Q: What does DFT (PBEsol) give for Bi2FeAlO6 (C2/m)?
A: The density of states N(E) averaged over approximately EF ± 0.2 eV is 0.292 states/eV per atom and the DOS spin polarization near EF is -60.40 %.

Task: estimate the DFT (PBE) result for rock salt FNa (Fm-3m).
Answer: volume 12.9 Å³ per atom
In the lab, it shows a volume of 12.49 Å³/atom (341 K, diffraction).

Q: What does SevenNet-l3i5+D3(BJ) (machine-learned potential) give for CsLiNbO6Ta (R3m) (remark: without LO-TO splitting)?
A: The highest Γ-point phonon frequency is 865 cm^-1.

Task: estimate the DFT (PBEsol) result for IrNiSi2 (Pmn2_1).
Answer: density of states at the Fermi level 0.167 states/eV per atom

Task: estimate the DFT (PBEsol) result for Ti2Au3In3 (Amm2).
Answer: volume 18.2 Å³ per atom

Task: estimate the PET-OMAD-S (machine-learned potential) result for MoO9W2 (Cmmm).
Answer: Hill shear modulus 108.0 GPa and polycrystalline Young's modulus (Hill) 268.1 GPa

Q: What does GW (G0W0 from PBE) give for ordered Hf0.5Zr0.5O2 (Pc) (+2% uniaxial strain along [010])?
A: The computed minimum direct band gap is 5.754 eV.

Q: What does DFT (PBE) give for Ga2InO6Sc (R3)?
A: The volume is 11.3 Å³ per atom.

Q: What does r2SCAN meta-GGA give for BiO4V (P4/nbm)?
A: The volume is 12.6 Å³ per atom.
Measurements on BiO4V (Pbcn) find a volume of 13.46 Å³/atom (diffraction).

Task: estimate the DFT (PBEsol) result for Sr2ZrTiO6 (Fm-3m) (+1% uniaxial strain along [111]).
Answer: a 8.029 angstrom, mass per unit volume 5.266 g/cm^3, mean distance to the closest neighbouring atom 2.136 angstrom, min. Zr–1NN distance 2.066 angstrom, distance from Zr to its farthest first-shell neighbor 2.066 angstrom and strain averaged over the two transverse directions -0.290 %

Task: estimate the rigid-ion Morse (force field) result for rutile GeO2 (P4_2/mnm) (+2% biaxial strain in the (100) plane).
Answer: ΔE vs. the undeformed cell 11.99 meV/atom and mean in-plane stress σ∥ (positive = tensile) 9.985 GPa

Task: estimate the mBJ result for Mn2ZrTiO6 (R3).
Answer: highest spin moment of any atom 4.580 μ_B

Q: What does DFT (PBE) give for orthorhombic AlCsH4?
A: The enthalpy of formation is -0.23 eV/atom.
Measurements on AlCsH4 (phase not stated) find a formation enthalpy of -164.8 kJ/mol (single crystal).

Task: estimate the r2SCAN meta-GGA result for MgO3Zn2 (P6_3mc).
Answer: enthalpy of formation -2.04 eV/atom

Task: estimate the r2SCAN meta-GGA result for Br6CsGe2Rb (Pm).
Answer: enthalpy of formation -1.33 eV/atom

Q: What does PET-MAD-S 1.6 (machine-learned potential) give for Ru11Ta (R32)?
A: The elastic tensor component C44 is 118.9 GPa.